{"compound": "zinc-blende HgSe", "space_group": "F-43m", "method": "r²SCAN+D4", "average volume per atom [Å³/atom]": 29, "measured": "volume 28.15 Å³/atom (diffraction)"}
{"compound": "Ti3GeC2", "space_group": "P63/mmc", "method": "PBEsol, at 300 K with vibrations, on the crystal relaxed again in that", "average volume per atom [Å³/atom]": 12}
{"compound": "cesium gadolinium zinc telluride CsGdZnTe₃", "space_group": "Cmcm", "method": "optB88-vdW", "average volume per atom [Å³/atom]": 36, "measured": "volume 35.98 Å³/atom (153 K, diffraction)"}
{"compound": "ErFeO3", "space_group": "Pnma", "method": "PBE0", "average volume per atom [Å³/atom]": 11, "measured": "volume 11.15 Å³/atom (diffraction)"}
{"compound": "pyrochlore Ta₂Sn₂O₇", "method": "optB88-vdW", "average volume per atom [Å³/atom]": 14, "measured": "volume 13.08 Å³/atom (diffraction)"}
{"compound": "Sr₄V₂O₂₁Se₆", "space_group": "Fdd2", "method": "B3LYP", "average volume per atom [Å³/atom]": 16, "measured": "volume 14.90 Å³/atom (296 K, diffraction)"}
{"compound": "NaB15", "space_group": "Imma", "method": "HSEsol", "average volume per atom [Å³/atom]": 8, "measured": "volume 7.92 Å³/atom (diffraction)"}
{"compound": "K2Cd(CN)4", "space_group": "Fd-3m", "method": "HSEsol", "average volume per atom [Å³/atom]": 24, "measured": "volume 24.06 Å³/atom (diffraction)"}
{"compound": "ZnSeO₃", "space_group": "Pbca", "method": "BLYP", "average volume per atom [Å³/atom]": 17, "measured": "volume 13.40 Å³/atom (diffraction)"}
{"compound": "anatase TiO₂", "method": "PBE0", "average volume per atom [Å³/atom]": 11, "measured": "volume 12.01 Å³/atom (diffraction)"}
{"compound": "Cr3C2", "space_group": "Pnma", "method": "PBE+D3", "average volume per atom [Å³/atom]": 9, "measured": "volume 8.98 Å³/atom (diffraction)"}
{"compound": "aluminum bromide AlBr₃", "space_group": "P2₁/c", "method": "MS2", "remark": "it relaxed far from the starting structure", "average volume per atom [Å³/atom]": 42, "measured": "volume 33.86 Å³/atom (diffraction)"}